Experimentally, unstrained Cu2ZnSnSe4 (I-4) has a highest zone-centre phonon of 236 cm⁻¹ (powder, Raman). r²SCAN predicts that kesterite Cu2ZnSnSe4 (+1% biaxial strain in the (100) plane, other dimensions held) (remark: without LO-TO splitting) has a highest-frequency Γ mode without LO–TO splitting of 219 cm-1.
r²SCAN predicts that ScRhAu2 (space group #123) has an E_f of -0.7 eV/atom.
PBEsol gives Cu2TlAlSe4 (space group #121) (remark: without LO-TO splitting) a highest-frequency Γ mode without LO–TO splitting of 366 cm-1.
MACE-MPA-0 (machine-learned potential) gives CrC2 (space group #191) (on the lattice of CrB2) (remark: without LO-TO splitting) a highest-frequency Γ mode without LO–TO splitting of 274 cm-1.
rVV10 gives Cu3Ge (space group #194) a calculated band gap E_g of 0.0 eV.
MACE-MPA-0+D3(BJ) (machine-learned potential) predicts that H4GeNCl3 (space group #146) has an atomic volume of 18 Å³ per atom.
PBEsol gives Mo2InGaO6 (space group Pm) (remark: without LO-TO splitting) a highest-frequency Γ mode without LO–TO splitting of 690 cm-1.
PBEsol gives V2Rh3 (space group #71) (at 8 GPa) a lowest zone-centre optic mode frequency (negative when imaginary) of 99.07 cm-1.
HSE06+D3 predicts that PSF3 (space group #31) (at 0.5 GPa) has a length of lattice vector b of 5.873 angstrom, a mass density of 2.145 g cm⁻³, a mean nearest-neighbor separation of 1.601 angstrom, a shortest P–neighbor distance in the first coordination shell of 1.537 angstrom and a longest P bond length in the first coordination shell of 1.537 angstrom.
OFR2 predicts that Na2AuCoO4 (space group #8) (+1.5% biaxial strain in the (100) plane) has a net magnetic moment μ of 0.0 Bohr magnetons per atom.
PET-OMAD-S (machine-learned potential) predicts that Sc2CdSi2 (space group #127) has a lowest zone-centre optic mode frequency (negative when imaginary) of 61.81 cm-1.
r²SCAN gives VMoF6 (space group #148) (+2.25% uniaxial strain along [11-20], other dimensions held) a lowest zone-centre optic mode frequency (negative when imaginary) of 118.8 cm-1.
r2SCAN+rVV10 gives GeZr2S3Se3 (space group #156) (+0.75% biaxial strain in the (10-10) plane) (remark: doubtful: the gap is so narrow that the bands may be crossed or inverted) a calculated E_g (direct) of 0.996 eV.
OFR2 gives Hf2CS (space group #166) (remark: doubtful: it includes the strain energy of another functional's geometry) a relative total energy (P63/mmc phase taken as zero) of 90.33 meV/atom.
r²SCAN predicts that BaIrGe (space group #129) (+3% biaxial strain in the (001) plane, other dimensions held) (remark: without LO-TO splitting) has a highest-frequency Γ mode without LO–TO splitting of 222 cm-1.
WC gives Hf2NiGa (space group #123) a D(E) averaged from about 0.2 eV below to about 0.2 eV above E_F of 0.854 states/eV per atom and a mean carrier speed at the Fermi energy of 3.151 10⁵ m/s.
PBEsol predicts that Pb2GeSn (space group #156) (-2.4% biaxial strain in the (0001) plane) (remark: without LO-TO splitting) has a highest-frequency Γ mode without LO–TO splitting of 184 cm-1.
Experiment gives unstrained AgAlO2 (3-layer polytype, R-3m) a highest zone-centre phonon of 711 cm⁻¹ (powder, Raman). LDA predicts that delafossite AgAlO2 (space group R-3m) (+2.4% biaxial strain in the (10-10) plane) (remark: without LO-TO splitting) has a highest-frequency Γ mode without LO–TO splitting of 670 cm-1.
r²SCAN gives PdAg3Zn4 (space group #123) an atomic volume of 15 Å³ per atom.
PBEsol predicts that AgSn2Te3 (space group #71) (+2% uniaxial strain along [010]) has a lowest zone-centre optic mode frequency (negative when imaginary) of 13.20 cm-1.
r²SCAN gives TaNb2Si3C6 (space group P3m1) an electron-phonon resistivity at 300 K of 113 μΩ·cm.
optB88-vdW gives Ag2AlBS4 (space group #82) an effective mass of electrons of 0.22 m₀.
optB86b-vdW gives L12 Fe3Ga (space group Pm-3m) (+2% biaxial strain in the (001) plane) a net magnetic moment μ of 1.7 Bohr magnetons per atom.
PBEsol predicts that HfSnGe2O8 (space group Pmmm) has a static dielectric constant κ of 17.